DFT results

Compound; Case; Method; V/N [Å3/atom]; lab value
chalcopyrite CuGaTe2; +0.8% equibiaxial strain in (001); GGA-PBE; 28; -
NiAs-type IrSn; +3% [1-100] uniaxial strain; PET-OMat-S (machine-learned potential); 20; unstrained IrSn (P63/mmc): volume 19.05 Å³/atom (diffraction)